Computed values

IrPb2 (space group Fm-3m); LAK; average volume per atom 26.0 Å^3/atom
tetragonal ordered Hf0.5Ti1.5N (space group P4mm), +1.5% uniaxial deformation along [001]; r2SCAN+SOC; average volume per atom 13.1 Å^3/atom
YIn3AlN5 (space group R3m); r2SCAN+D3(BJ)-ATM; average volume per atom 15.0 Å^3/atom
hexagonal AuRhO2 (space group P6_3/mmc); PBEsol; average volume per atom 12.7 Å^3/atom
triclinic Sr5Co2TaO10 (space group P1); PBE+U; average volume per atom 15.3 Å^3/atom
calcium ferrite-type CaAl2O4 (space group Pnma), under biaxial strain of -3% in the (001) plane; rigid-ion Morse (force field); average volume per atom 9.1 Å^3/atom; vs lab value: unstrained CaAl2O4 (P21/c): volume 12.76 Å³/atom (diffraction)
rhombohedral BaSnO3 (space group R-3), under 5 GPa; HSE06; average volume per atom 15.4 Å^3/atom; vs lab value: BaSnO3 (Pm-3m) at ambient pressure: volume 13.87 Å³/atom (diffraction)
rhombohedral ordered Ge2.5Si2.5C2 (space group R3m), under 4 GPa; MACE-MPA-0 (machine-learned potential); average volume per atom 14.8 Å^3/atom